First-principles data

Mg2CdTe3 in Cmc21 was studied in r2SCAN meta-GGA, where its net magnetization equals 0.0 μ_B/atom. Within r2SCAN+rVV10, Li6TlPb in R-3m is found to have a density of 5.17 g/cc, an E$_{compound}$ − E$_{competing}$ phases of 7 meV per atom, a cohesive energy E$_c$ of 2.21 eV atom⁻¹ and an electronic density of states at the Fermi level N(E$_F$) of 0.33 per eV per atom. trigonal Hf1 O6 Pr1 Sb1 in P312 was studied in HSE06 with spin-orbit coupling where it matters, at 300 K (remark: without spin-orbit coupling), where its conduction-band DOS effective mass from HSE06 equals 0.49 m_e. The (001) facet of monoclinic Cs2 S3 Si1 in C2/m was studied in r2SCAN meta-GGA, where its surface energy equals 0.2 J m⁻². Within r2SCAN+rVV10, orthorhombic Cs1 F3 O1 V1 in Pbam is found to have a modulus of rigidity of 21 GPa and an elastic modulus of 53 GPa. Within r2SCAN with independent particles and HSE06's gap, where absorption reaches 1 per μm, InGa2Te3 in C2/m (gap: HSE06, wavelength: 589, thickness: 500) is found to have a threshold energy hν for an absorption coefficient of 1 per micron of 1.77 eV. triclinic Cd8 Pd1 Te12 Zn3 in P1 was studied in r2SCAN+rVV10, where its modulus of rigidity equals 14 GPa and its elastic modulus equals 37 GPa. The (001) facet of monoclinic Al1 Co4 Ru1 in C2/m was studied in r2SCAN meta-GGA, where its surface energy equals 2.5 J m⁻². The (110) surface of Be4TeO7 in F-43m was studied in the study of adsorption in HSE06 (starting from r2SCAN's structures), where its energy of adsorption of H$_2$O from the Heyd–Scuseria–Ernzerhof (HSE06) functional equals -1.37 eV. Within HSE06 hybrid DFT, orthorhombic ordered InAs$_{0.25}$P$_{0.75}$ in Amm2 is found to have a theoretical minimum direct band gap of 1.11 eV and a theoretical electronic band gap E$_g$ with SOC included of 1.05 eV. A dilute Fe dopant in hexagonal Al1 C3 Zr4 in P6$_3$/mmc was studied in r2SCAN meta-GGA, where its Fe solution enthalpy equals 1.49 eV, its enthalpy of solution of Fe at saturation equals 1.57 eV and its change in supercell volume due to one Fe atom equals -1.7 Å^3. Within r2SCAN meta-GGA, Li2Cd3O4 in C2/m is found to have an enthalpy of formation of -1.5 eV atom⁻¹. When Ba2 Cu1 I1 O2 (P21/m) is measured, the volume is 28.10 Å³/atom (diffraction). monoclinic Ba2 Cu1 I1 O2 in P2$_1$/m was studied in r2SCAN+rVV10, where its cell volume per atom equals 28 Å³/atom. trigonal Fe7 Tc2 in P-3m1 was studied in r2SCAN meta-GGA (remark: the magnetic order is undecided), where its highest magnetic moment on any atom equals 2.72 μ_B, its net magnetization equals 1.81 T, its magnitude of the spin polarisation P at the Fermi energy equals 22 % and its energy gain of the FM state over the most stable alternative spin configuration equals 1 meV per magnetic atom. The (100) facet of orthorhombic Au1 Ga1 in Pnma was studied in RPBE, where its surface energy equals 0.5 J m⁻². The (101) surface of ZrMnSi in Pnma was studied in r2SCAN meta-GGA (remark: on (101), N next to Mn and Zr, H to Mn), where its kinetic barrier to dissociation of surface-bound NH$_3$ with the r2SCAN meta-GGA equals 0.85 eV and its transition-state energy E$_{TS}$ for dissociative adsorption of NH$_3$ (r²SCAN) equals -0.417 eV. Within r2SCAN meta-GGA, triclinic Hf15 Nb1 O32 in P1 is found to have an enthalpy of formation of -3.7 eV atom⁻¹. Within HSE06 hybrid DFT, monoclinic As1 La1 O3 in P2$_1$/c is found to have a theoretical band gap of 4.8 eV. A neutral gallium vacancy defect in cubic Ga1 Ir1 Li2 in F-43m was studied in r2SCAN meta-GGA, where its vacancy-induced change in total magnetic moment equals 0.00 μ_B. Within r2SCAN, from the Fermi surface, orthorhombic Co1 Fe1 Ho1 in Imma is found to have an average plasma frequency ω$_p$ of 3.54 eV. tetragonal Li4 O5 U1 in I4/m was studied in r2SCAN meta-GGA, where its cell volume per atom equals 10 Å³/atom. monoclinic Ca2 Ge1 Pt2 in C2/c was studied in DFT-LDA, where its theoretical band gap equals 0.0 eV. Within r2SCAN+U, YFeGe2O7 in C2/m is found to have an enthalpy of formation of -2.4 eV atom⁻¹. Within HSE06 hybrid DFT, orthorhombic perovskite PrInO$_3$ (remark: without spin-orbit coupling) is found to have a HSE06 conduction-band complexity factor of 1, an effective mass m* of electrons along the axis of smallest mass from the HSE06 hybrid functional of 0.37 m_e, a HSE06 conduction-band effective mass in the heavy-mass direction of 0.43 m_e, a smallest HSE06-calculated vertical energy difference between the electron band and the next band near the CB edge of 2.22 eV, an assured electron complexity factor (HSE06) of 1 and an assured conduction-band density of states effective mass at the HSE06 level of 0.39 m_e.